Calculated properties

crystal & symmetry & case & experimental value & functional & remark & highest optical phonon frequency at Γ [cm-1] \\
\hline
monoclinic SnPb$_5$S$_3$Se$_3$ & Cm & - & - & PBE & without LO-TO splitting & 206 \\
trigonal AlCuNi$_2$ & P3m1 & - & - & PET-OMat-S (machine-learned potential) & without LO-TO splitting & 322 \\
tetragonal AgNa$_2$KO$_2$ & I4mm & - & - & r2SCAN & without LO-TO splitting & 535 \\
CdCl2 & - & sheet, -0.8% biaxial strain in its plane & - & PBE & without LO-TO splitting & 232 \\
CuAu-ordered In$_{0.5}$Ga$_{0.5}$Sb & - & ε$_{biax}$ = -1% in the (001) plane & - & LDA & without LO-TO splitting & 212 \\
tetragonal NiCoMn & I4mm & - & - & SevenNet-l3i5 (machine-learned potential) & not the ground state; without LO-TO splitting & 294 \\
tetragonal Mo$_2$Ta$_2$GeSi$_7$ & P4mm & - & - & PET-MAD-S 1.6 (machine-learned potential) & without LO-TO splitting & 407 \\
cubic In$_2$Pt & Fm$\bar{3}$m & at 4 gigapascals & - & SevenNet-0 (machine-learned potential) & without LO-TO splitting & 122 \\
PbFCl-type zirconium oxide sulfide & - & -3% strain along the [110] axis, no transverse cell relaxation & - & PBEsol & without LO-TO splitting & 619 \\
orthorhombic Ge$_5$Si & Imm2 & -3% strain along the [100] axis, no transverse cell relaxation & - & Tersoff (force field) & without LO-TO splitting & 444 \\
orthorhombic Nb$_3$TaAs$_2$P$_2$ & Pmm2 & - & - & SevenNet-l3i5 (machine-learned potential) & without LO-TO splitting & 341 \\
rhombohedral ordered GaTe$_{0.5}$Se$_{0.5}$ & R3m & ε$_{biax}$ = -2.4% in the (0001) plane & - & rev-vdW-DF2 & without LO-TO splitting & 291 \\
trigonal InSbNAs & P3m1 & - & - & PBEsol & without LO-TO splitting & 449 \\
monoclinic WZrSi$_4$ & P2 & - & - & MACE-MPA-0 (machine-learned potential) & without LO-TO splitting & 390 \\
tetragonal sodium tetrathiophosphate & P$\bar{4}$2$_1$c & - & highest zone-centre phonon 570 cm⁻¹ (powder, 100 K, Raman) & LDA & without LO-TO splitting & 551 \\
zinc-blende InP & F-43m & - & highest zone-centre phonon 308.2 cm⁻¹ (zincblende, 4.2 K, quoted from earlier work) & PBE & without LO-TO splitting & 284 \\
cubic KCsO & F$\bar{4}$3m & ε$_{biax}$ = +1.6% in the (111) plane & - & LDA & without LO-TO splitting & 209 \\
L10 NiFe & P4/mmm & - & - & PET-OMat-S (machine-learned potential) & without LO-TO splitting & 284 \\
monoclinic TiZrHf$_2$S$_8$ & P2/m & - & - & r2SCAN+rVV10 & without LO-TO splitting & 344 \\
B2 AuCd & Pm-3m & - & - & r2SCAN & without LO-TO splitting & 113 \\
rhombohedral AlInMg$_3$O$_6$ & R3m & - & - & SevenNet-0 (machine-learned potential) & without LO-TO splitting & 732 \\
vacancy-ordered double perovskite potassium hexachlorohafnate(IV) & - & - & - & PET-OMat-S+D3(BJ) (machine-learned potential) & without LO-TO splitting & 339 \\
tetragonal platinous sulfide & P4$_2$/mmc & ε$_{biax}$ = +2% in the (001) plane & - & optB88-vdW & without LO-TO splitting & 456 \\
carbon & - & 2D slab & - & AM05 & without LO-TO splitting & 1611 \\